SnSeS in P1
functional: LDA
volume: 23.1 Å³/atom

Sr2ZrTiO6 in Amm2, #38
functional: rigid-ion Morse (force field)
remark: doubtful
volume: 13.3 Å³/atom

InAlP2 in P-4m2, #115, -1% equibiaxial strain in (001)
functional: GFN1-xTB (tight binding)
volume: 23.6 Å³/atom

SrZrO3 (SZO) in R3m, #160
functional: PBEsol
volume: 14.2 Å³/atom
experiment: SrZrO3 (Pnma): volume = 13.79 Å³/atom (diffraction)